Crystal, Symmetry, Case, experiment, Theory, Remark, Result
CsNaTe, P-6m2, -, -, DFT-HSE06, -, CBM effective mass 0.26 m0
Al2Ga2N3As, Cmm2, -, -, Hartree-Fock, doubtful, calculated electronic band gap 6.26 eV
La3YO, Pm-3m, at 1.5 GPa, -, MACE-MPA-0 (machine-learned potential), -, lowest zone-center optical phonon frequency (negative if imaginary) 59.95 cm-1
GeSe2, P63mc, -, -, optPBE-vdW, -, N(E) within ~0.2 eV of E_F 0.364 states/eV per atom
BiMgKBr6, P312, -, -, DFT-HSE06, -, calculated E_g^dir 4.394 eV
W4TaTi, Cmmm, -, -, DFT-PBEsol, -, cell volume per atom 15.9 Å^3/atom
MgNi2Sb, Fm-3m, -, volume 13.84 Å³/atom (diffraction), optB88-vdW, -, cell volume per atom 14.8 Å^3/atom
Al2In2P3As, Amm2, -, -, HISS, -, calculated E_g^dir 2.591 eV
Mo2W2Si7Ge, I4mm, at 1.5 GPa, -, DFT-PBEsol, without LO-TO splitting, highest-frequency Γ mode without LO–TO splitting 436 cm-1
GaCuRhIr, F-43m, -, -, DFT-HSE06, -, calculated electronic band gap 0.00 eV
CuAu2Mo, P4mm, -, -, DFT (LDA), -, calculated electronic band gap 0.00 eV
MgScIrPt, F-43m, -, -, PET-OMAD-S (machine-learned potential), -, elastic modulus C11 147.6 GPa; elastic modulus C12 148.7 GPa; elastic modulus C44 89.43 GPa
AlGa5P4As2, Pmm2, -, -, DFT-r2SCAN, without LO-TO splitting, highest-frequency Γ mode without LO–TO splitting 436 cm-1
GaAl6BN8, P-4m2, "+2% biaxial strain in the (001) plane, other dimensions held", -, DFT-HSE06, -, calculated electronic band gap 4.33 eV
PbTaSe2, P-6m2, -, "a = 3.45, c = 9.35 Å (alpha phase, hexagonal, X-ray diffraction)", DFT-r2SCAN, -, cell parameter a 3.472 Å; c 9.446 Å; theoretical density 9.196 g cm⁻³; avg. NN distance r_NN 2.715 Å; average bond length from Pb to its 2 closest atoms 3.076 Å
CoCu2Ba2O2S2, I4/mmm, -, -, DFT-r2SCAN, -, net spin moment 0.29 Bohr magnetons per atom
CuTa, P-6m2, on the lattice of TaAl, -, TM, -, calculated electronic band gap 0.00 eV
Cr2TiSiC4, P3m1, -, -, DFT-r2SCAN, -, "theoretical density 4.348 g cm⁻³; avg. NN distance r_NN 1.907 Å; cell parameter a 3.207 Å; c 9.776 Å; ⟨d_NN⟩ (Cr site, 4-fold coordination) 1.893 Å"
SnPb3SeTe3, P4/mmm, +1% biaxial strain in the (001) plane, -, PET-OMat-S (machine-learned potential), -, elastic strain energy 2.088 meV/atom; average in-plane stress (tensile positive) 0.973 GPa
Hf2N2O, I4/mmm, -, -, TM, -, calculated electronic band gap 2.00 eV
Zn2La2PSbO2, P4mm, +1.5% uniaxial strain along [100], -, PET-OMAD-S (machine-learned potential), -, "elastic strain energy 1.186 meV/atom; σ (uniaxial, tension positive) 1.288 GPa"
W2TiN3, Cm, -, -, DFT-r2SCAN, -, N(E) within ~0.2 eV of E_F 0.316 states/eV per atom; ħω_p (directional average) 4.225 eV; ρ × λ (directional average) 13.42 10⁻¹⁶ Ω m²
WC-type MoN, P-6m2, -, -, PBEsol+DMFT, -, maximum long-time d-shell magnetic moment in the paramagnetic phase 0.092 μ_B; maximum instantaneous local moment of a d shell 1.698 μ_B; ratio of the quasiparticle effective mass to the band mass 1.114
Pt2HfS4Se2, P-3m1, -, -, optB86b-vdW, without LO-TO splitting, highest-frequency Γ mode without LO–TO splitting 321 cm-1
Bi4TeSe5, Cm, -, -, LC-ωPBE, -, calculated electronic band gap 4.47 eV
Ni2La2AsSb, Amm2, -, -, vdW-DF2, -, N(E) within ~0.4 eV of E_F 0.582 states/eV per atom
pyrochlore Zr2Lu2O7, -, -, -, DFT (LDA), -, formation enthalpy -3.82 eV per atom
RbMg4P2Bi, R-3m, -, -, SOGGA, -, CBM effective mass 0.11 m0
CuBaP, I41md, -, -, PET-OMat-S (machine-learned potential), -, formation enthalpy -0.70 eV per atom
PtRuSc2, P4/mmm, "+3% biaxial strain in the (100) plane, other dimensions held", -, PET-OMAD-S (machine-learned potential), without LO-TO splitting, highest-frequency Γ mode without LO–TO splitting 305 cm-1
SrCaSTe, R3m, -, -, DFT-HSE06, -, CBM effective mass 0.38 m0
ZnRu3V2, P4/mmm, -, -, DFT-PBEsol, -, N(E) within ~0.2 eV of E_F 0.648 states/eV per atom; G_H 108.4 GPa; VRH-averaged elastic modulus E 283.4 GPa; elastic modulus C11 383.4 GPa; elastic modulus C12 200.1 GPa; elastic modulus C13 172.8 GPa